Simulation summary

ScNbC2 [R-3m], -3% (11-20) biaxial strain, out-of-plane dimension fixed by PET-OMat-S (machine-learned potential) → strain energy per atom 38.41 meV/atom, average in-plane stress (tensile positive) -18.38 GPa
CdTiSi2O7 [C2] by PBE → theoretical density 4.208 g cm⁻³, mean nearest-neighbour distance 1.718 angstrom, a 6.783 angstrom, lattice constant b 8.360 angstrom, c-axis lattice parameter 4.681 angstrom, angle β between the conventional lattice vectors a and c 102.4 °
tetragonal TaNi3 by r²SCAN → mean density of states in a window of roughly ±0.2 eV centred on EF 0.356 states/eV per atom, average Fermi velocity 4.609 10⁵ m/s
K2HgSnCl6 [P4/mmm] by PBE → theoretical density 3.132 g cm⁻³, mean nearest-neighbour distance 2.881 angstrom, a 5.469 angstrom, c-axis lattice parameter 10.82 angstrom, average of the 6 shortest interatomic distances from the Hg site 2.703 angstrom
LiBeAs [P4/nmm], +1.5% biaxial strain parallel to (110) by PBE → lowest zone-centre optic mode frequency (negative when imaginary) 108.4 cm^-1, direction-averaged optical dielectric constant 9.258, long-wavelength index of refraction (isotropic average) 3.043
BaSrHf2O6 [Pmm2] by RPBE → theoretical min. direct gap 3.769 eV
BiVO4 (BVO) [Cmmm] by PET-MAD-S 1.6 (machine-learned potential) → VRH shear modulus G 63.97 GPa, VRH Young's modulus 168.9 GPa, polycrystalline Poisson's ratio ν (Hill average) 0.320, longitudinal sound velocity vl (polycrystalline) 5.872 km/s, transverse sound velocity vt of the polycrystalline aggregate 3.019 km/s, Debye characteristic temperature from elastic data 430.6 K
Ag5CuSn2 [Pmm2], -1.5% uniaxial strain along [100] by PBEsol → V/N 17 A^3/atom
MnFePtNi9 [Amm2], +2.4% biaxial strain in the (001) plane by SevenNet-0 (machine-learned potential) → V/N 12 A^3/atom
ordered W0.5Mo0.5 [Cmmm] by PBEsol → mean density of states in a window of roughly ±0.2 eV centred on EF 0.543 states/eV per atom, average Fermi velocity 7.722 10⁵ m/s
TiZn2 [P6_3/mmc], at the lattice parameters of TiMn2 by PBE → theoretical E_gap 0.0 eV
MgIn2SiO6 [P-6m2] by PBE+D2 (remark: doubtful: it includes the strain energy of another functional's geometry) → formation energy per atom -1.9 eV per atom
LuYO3 [P3m1] by MACE-MPA-0 (machine-learned potential) → incompressibility 155 GPa
sarcopside-type Ni3P2O8, pressure: 9 GPa by PBE+U → net magnetic moment μ 0.5 Bohr magnetons per atom
Re3MoO12 [P4/mmm] by PBE → formation energy per atom -1.8 eV per atom
CdHgS2 [P3m1], +2% uniaxial strain along [0001], other dimensions held by PBEsol → mean nearest-neighbour distance 2.552 angstrom, shortest Hg–X distance (X in the first shell) 2.561 angstrom, d_max from Hg to its first coordination shell 2.570 angstrom
Ru3Ni5Ge2Si2 [P3m1] by r²SCAN → mean density of states in a window of roughly ±0.4 eV centred on EF 0.589 states/eV per atom
Na2MgSn [P63/mmc], -3% biaxial strain in the (0001) plane by PBEsol → a 4.869 angstrom, c-axis lattice parameter 10.06 angstrom, theoretical density 3.037 g cm⁻³, mean nearest-neighbour distance 3.023 angstrom, shortest Sn–X distance (X in the first shell) 2.811 angstrom, d_max from Sn to its first coordination shell 2.811 angstrom [experiment: unstrained Na2MgSn (P63/mmc): a = 5.049, c = 10.095 Å (single crystal, single-crystal X-ray diffraction)]
CdF2 (cadmium(II) fluoride) [P-3m1] by PBE+D3(BJ) → V/N 14 A^3/atom [experiment: CdF2 (Fm-3m): volume = 13.03 Å³/atom (diffraction)]
PbTeO3 (lead tellurite) [P2_1/m] by SevenNet-l3i5 (machine-learned potential) → V/N 18 A^3/atom [experiment: PbTeO3 (C2/c): volume = 17.46 Å³/atom (295 K, diffraction)]
franklinite (ZFO), FM spin arrangement by WC (remark: doubtful) → mean density of states in a window of roughly ±0.4 eV centred on EF 1.013 states/eV per atom, maximum spin magnetic moment on a single atom 3.186 μB [experiment: ZnFe2O4 (Fd-3m): ordered moment = 4 μB (for Fe, 4.2 K)]
BeMg3O4 [I-42m] by PET-OMat-S (machine-learned potential) → elastic tensor component C44 97.76 GPa, polycrystalline Poisson's ratio ν (Hill average) 0.271, longitudinal sound velocity vl (polycrystalline) 8.945 km/s, transverse sound velocity vt of the polycrystalline aggregate 5.015 km/s, Debye characteristic temperature from elastic data 752.5 K
InGa3Al2N6 [Cm], +3% biaxial strain parallel to (001) by PBE → theoretical min. direct gap 1.875 eV
Y5Pd2Bi [I4/mcm] by PBE (remark: doubtful: it includes the strain energy of another functional's geometry) → formation energy per atom -0.7 eV per atom
KTlCl2 [P-3m1] by GW (G0W0 from PBE) → theoretical E_gap 5.7 eV
CoRhAs [P-62m] by PBEsol → formation energy per atom -0.2 eV per atom
Au9InSn2 [P2], +3.6% (001) biaxial strain, out-of-plane dimension fixed by PBEsol → mean density of states in a window of roughly ±0.4 eV centred on EF 0.329 states/eV per atom, average in-plane stress (tensile positive) 7.589 GPa
SnGeSTe [R3m] by rev-vdW-DF2 → me* 0.28 m_e
ordered Ga0.75Al0.25N [Pm], -3% biaxial strain parallel to (001) by PBE → d_max from Al to its first coordination shell 1.896 angstrom, strain along the (001) plane normal 1.911 %
MoReSe4 [P-6m2] by LDA (VWN) → mean density of states in a window of roughly ±0.2 eV centred on EF 0.613 states/eV per atom
LuY2Ni3Sb3 [P3m1], +2% uniaxial strain parallel to [11-20] by PBE → strain energy per atom 3.400 meV/atom, applied uniaxial stress (σ > 0 for tension) 2.607 GPa
Cd2ScAl3O8 [R-3m] by MACE-MPA-0 (machine-learned potential) → V/N 11 A^3/atom